First-principles data

Task: estimate the PBEsol result for a (100) slab of monoclinic SnGeSi [No. 12] (slab thickness 12.4 Å, H-passivated).
Answer: surface energy referenced to the bulk and molecular H$_2$ 0.451 J/m2

Task: estimate the PBE result for a (11-20) slab of hexagonal Rh-Cu compound RhCu [No. 187] (thickness t = 8.0 Å) (remark: doubtful).
Answer: near-E$_F$ spin polarization -5.27 %

Q: What does PBE give for the neutral O self-interstitial (O$_{i}$) in tetragonal Cu$_2$OSe [No. 115] (32 atoms per supercell)?
A: The largest displacement of a host atom is 0.932 angstrom.

Task: estimate the HSEsol result for a freestanding sheet of monoclinic TiS$_3$ (titanium sulfide) [No. 11] (1L nanosheet).
Answer: conduction band minimum below the vacuum level 4.78 eV

Q: What does optB88-vdW give for a N dopant on a C site (N$_{C}$) (site 1 of 6) in trigonal NbSiC$_2$ [No. 156] (5.56% N-doped)?
A: The average DOS within approximately ±0.4 eV of the Fermi level is 0.377 states/eV per atom.

Task: estimate the PBEsol result for Pd substituting for Cu in Ni6CuAl [P4/mmm] (1 in 4).
Answer: average DOS within approximately ±0.4 eV of the Fermi level 1.144 states/eV per atom, near-E$_F$ spin polarization -32.20 %, total spin moment per cell 8.044 μB and highest spin moment of any atom 0.390 μB

Q: What does optB88-vdW give for a (010) slab of orthorhombic Ti-W compound TiW [No. 65] (thickness t = 11.4 Å)?
A: The vacuum work function is 4.76 eV.

Q: What does MACE-MPA-0 (machine-learned potential) give for a Fe dopant on a Ta site (Fe$_{Ta}$) in a sheet of TaWSe$_4$ (tantalum tungsten selenide) (substitution level 1/6)?
A: The substitutional energy is 2.23 eV.

Q: What does LDA+U give for a Fe dopant on a Zn site (Fe$_{Zn}$) (site 2 of 3) in trigonal ordered Cd$_{0.5}$Zn$_{0.5}$O [No. 156] (substitution level 1/9) (remark: doubtful: the moment doesn't fit the electron count, so bands are partly filled on this k-mesh)?
A: The total spin moment per cell is 5 μB and the highest spin moment of any atom is 4.222 μB.

Task: estimate the LDA result for orthorhombic ordered Ga$_{0.75}$Al$_{0.25}$N [No. 65].
Answer: calculated largest gap near E$_F$ 0.446 eV and calculated gap between the highest occupied and lowest unoccupied levels 0.446 eV
When Ga0.75Al0.25N (alloy) is measured, the optical gap is 4.2 eV (film, nanostructure, 10 K, approximate absorption edge, waveguide layer in GaN quantum dot heterostructure, photoluminescence excitation).

Q: What does rSCAN give for a freestanding sheet of orthorhombic PbI$_2$ (lead iodide) [No. 64] (1L nanosheet)?
A: The hole effective mass m$_h$* harmonically averaged over directions is 1.153 m_e.

Task: estimate the PET-OMat-S (machine-learned potential) result for orthorhombic Fe-Co-Ni-Pd compound Fe$_8$Co$_4$Ni$_3$Pd [No. 25].
Answer: θ$_D$ from elastic constants 330.5 K

Task: estimate the PBE0@PBE result for a Zn dopant on a Hg site (Zn$_{Hg}$) in cinnabar (HgS) (substitution level 1/12).
Answer: calculated largest gap near E$_F$ 2.505 eV and calculated gap between the highest occupied and lowest unoccupied levels 2.505 eV
When undoped HgS (P3121) is measured, the band gap is 2.1 eV (red form).

Task: estimate the HSE06 result for a neutral vacant Bi site (Va$_{Bi}$) in rhombohedral LiBiO$_3$ (lithium bismuth oxide) [No. 148] (40 atoms per supercell) (remark: doubtful).
Answer: calculated largest gap near E$_F$ 1.234 eV
Experiment gives undoped LiBiO3 (Pccn) an optical gap of 1.63 eV (diffuse reflectance).

Task: estimate the PBE result for rhombohedral Cs$_2$O (cesium oxide) [No. 166].
Answer: unit-cell parameter a 4.243 angstrom, lattice constant c 22.51 angstrom, mass density 4.000 g/cm3, mean nearest-neighbour (NN) spacing 2.881 angstrom and shortest interatomic distance 2.881 angstrom
Experimentally, it has a = 4.256, c = 18.99 Å (X-ray powder diffraction) and a density of 4.65 g/cm³.

Task: estimate the r2SCAN result for a (11-20) slab of rhombohedral HfZrCN [No. 160] (thickness t = 4.9 Å) (remark: doubtful: it includes the strain energy of another functional's geometry).
Answer: specific surface energy 3.47 J/m2